Calculated properties

Within PET-OMAD-S (machine-learned potential), CuGaI$_{4}$ (I$\bar{4}$) (biaxially strained by +2.25% in the (001) plane, cell otherwise fixed) is found to have an energy relative to the unstrained structure of 1.390 meV atom⁻¹ and an average of the two in-plane principal stresses (tension taken as positive) of 0.258 GPa. Ag$_{2}$AlCu (P$\bar{6}$m2) (at 4 gigapascals) was studied in r2SCAN+rVV10, where its density of states within about 0.2 eV of the Fermi energy equals 0.196 states/eV per atom. Within GGA-PBEsol, rocksalt lanthanum phosphide (Fm$\bar{3}$m) (biaxially strained by +3% in the (001) plane, cell otherwise fixed) (remark: doubtful) is found to have a density of states within about 0.2 eV of the Fermi energy of 0.097 states/eV per atom. Within GGA-PBE, cubic perovskite NbO$_{3}$Sr (Pm$\bar{3}$m) (-2.4% (001) biaxial strain) is found to have a ρ of 5.853 g/cm³, a mean NN distance of 2.163 Å, a shortest Sr–X distance (X in the first shell) of 2.803 Å, a longest Sr bond length in the first coordination shell of 2.861 Å and a strain perpendicular to the (001) plane of 1.568 %. Al1 Bi2 O6 Ru1 (R-3) was studied in rSCAN, where its net magnetization equals 0.10 Bohr magnetons per atom. Within r²SCAN, HfN$_{2}$Zr (P4/mmm) is found to have a cell volume per atom of 11.8 Å3/atom. Within vdW-DF2, AgNi (R$\bar{3}$m) is found to have a minimum optical phonon frequency ω$_{min}$ at the Γ point (imaginary modes negative) of 91.73 cm^-1. cassiterite (tin dioxide) (relaxed from the Pnnm structure) was studied in GGA-PBE, where its G$_{Hill}$ equals 84.17 GPa, its aggregate Young's modulus Y (VRH) equals 217.1 GPa, its C$_{11}$ equals 209.3 GPa, its C$_{12}$ equals 140.6 GPa, its C$_{13}$ equals 128.2 GPa and its C$_{33}$ equals 377.3 GPa. Experiment gives it a shear modulus of 98 GPa (polycrystal, 293 K), a Young's modulus of 263 GPa (298 K), a C11 of 262 GPa (single crystal, ultrasonic pulse superposition), a C12 of 177.2 GPa (single crystal), a C13 of 155.5 GPa (cassiterite (rutile structure), 298 K) and a C33 of 449.6 GPa (cassiterite (rutile structure), 298 K).